When CdZnAs4 (space group F222) is calculated with PBEsol, the volume is 23 Å³/atom.
When SrCF (space group C2/m) is calculated with PBEsol, the volume is 17 Å³/atom.
We ran r2SCAN on GaCo4Y4 (space group C2/m) and found that its volume is 19 Å³/atom.
When sodium carbide (NaC) (space group Immm) is calculated with HSE06, the volume is 18 Å³/atom. Experimentally, it has a volume of 18.05 Å³/atom (diffraction).